According to r2SCAN meta-GGA, B11 AuTi [P4/nmm] (+1.12% shear deformation between [110] and [001]) (remark: without LO-TO splitting) has a top zone-centre optical mode of 288 cm-1.
According to SevenNet-l3i5+D3(BJ) (machine-learned potential), Ge$_2$SSe$_3$ [Cm] (remark: doubtful: it relaxed to a cell whose proportions differ from the given one's by over 8%) has an incompressibility of 15 GPa.
According to r2SCAN+D3(BJ), Y$_2$GeCl$_2$ [C2/m] has a lattice parameter a of 7.042 Å, a unit-cell parameter b of 4.069 Å, a lattice parameter c of 9.150 Å, a density of 4.070 g/cm^3, a ⟨d$_{NN}$⟩ of 2.819 Å and an average distance between Cl and its 3 nearest neighbours of 2.813 Å.
According to DFT-LDA, NiCoIr$_2$ [C2/m] (-0.75% [100] uniaxial strain) has a DOS near E$_F$ (about ±0.2 eV) of 1.518 states/eV per atom, a mean Fermi velocity ⟨v$_F$⟩ of 3.035 10⁵ m/s, a DOS spin polarization near E$_F$ of -11.97 % and a largest local magnetic moment (spin contribution) of 1.350 Bohr magnetons.
At the DFT (PBEsol) level, CuAuSr$_2$ [R3m] shows a C$_{33}$ of 27.35 GPa, a C$_{44}$ of 6.65 GPa, a ħω_p (directional average) of 3.732 eV, a basal-plane Drude plasma energy ħω_p of 3.700 eV, a direction-averaged ρλ of 20.96 10⁻¹⁶ Ω m² and a basal-plane ρλ of 21.41 10⁻¹⁶ Ω m².
According to r2SCAN meta-GGA, Al$_2$GaRuSc$_3$Ge$_2$ [Amm2] has a V/N of 17.4 Å³/atom.
At the r2SCAN meta-GGA level, Bi$_4$PtPd$_3$La$_4$ [P$\bar{4}$3m] shows a softest optical mode frequency at q = 0 (negative if unstable) of 60.19 cm-1.
According to DFT-LDA, InPd$_2$F$_8$ [C2/m] has a V/N of 12.4 Å³/atom.
At the r2SCAN+SOC level, Ga$_5$IrTi$_3$ [P$\bar{6}$2m] shows an E$_f$ of -0.55 eV/atom.
At the DFT (PBEsol) level, Al$_3$Co$_3$V$_2$NbLi$_3$ [Imm2] shows a Hill shear modulus of 97.02 GPa, an aggregate Young's modulus Y (VRH) of 239.9 GPa, a largest normal-mode wavenumber at the simulation cell's Brillouin-zone center of 550.4 cm-1, an alloy formation enthalpy from the F$\bar{4}$3m parent compounds LiNbCoAl and LiVCoAl of 9.394 meV atom⁻¹, a Poisson's ratio from the Hill-averaged bulk and shear moduli of 0.236 and a longitudinal acoustic velocity (polycrystalline average) of 7.185 km s⁻¹.
When unstrained BaSi2 (orthorhombic) is measured, the band gap is 1.3 eV (polycrystal, resistivity vs temperature). At the SOGGA level, trigonal barium silicide [P$\bar{3}$m1] ((10$\bar{1}$0) biaxial strain, ε = -0.75%) shows a computed band gap of 0.00 eV.
At the r2SCAN meta-GGA level, Hg$_4$MgSe$_5$ [I$\bar{4}$] shows a V/N of 28.8 Å³/atom.
At the DFT (PBEsol) level, SbRh3 [Pm-3m] (on the lattice of VRh3) shows an e-ph coupling constant of 0.155 and an electronic MFP λ$_e$ (T = 300 K) of 13.23 nm.
At the SCAN level, Nb4V2CN5 [P3m1] shows a computed band gap of 0.00 eV.
At the HSE06 hybrid DFT level, Zn$_3$Co$_6$Si$_2$Ge [Cmmm] shows an E$_f$ of -0.02 eV/atom.
When CuAu (P4/mmm) is measured, the volume is 14.39 Å³/atom (diffraction). At the PBEsol+SOC level, CuAu [Pm$\bar{3}$m] shows a V/N of 14.1 Å³/atom.
According to DFT (PBEsol), Sn$_2$AlMgBa [I$\bar{4}$m2] (+0.75% shear deformation between [001] and [100]) has a DOS near E$_F$ (about ±0.2 eV) of 0.398 states/eV per atom, an E$_{strain}$ of 0.085 meV atom⁻¹ and a shear stress τ of 0.123 GPa.
According to r2SCAN meta-GGA, Al$_2$In$_2$PSb$_3$ [R3m] (remark: without LO-TO splitting) has a top zone-centre optical mode of 412 cm-1.
According to evGW0@r2SCAN, SnSi$_3$ [Pmmn] ((010) biaxial strain, ε = -1.5%) has a computed minimum vertical band gap of 0.797 eV.
According to r2SCAN+D4, Ca$_5$Sr$_3$As$_4$ [C2] has a V/N of 29.2 Å³/atom.
According to r2SCAN meta-GGA, Sn$_2$Li$_3$NaO$_6$ [P1] has an E$_f$ of -1.93 eV/atom.
At the DFT (PBEsol) level, La3PS2 [C2/m] shows a computed band gap of 0.00 eV.
According to BEEF-vdW, Ra2YAsO6 [Fm-3m] has a computed band gap of 2.76 eV.
According to DFT (PBEsol), Sc2AgGa [P4/mmm] (remark: without LO-TO splitting) has a top zone-centre optical mode of 241 cm-1.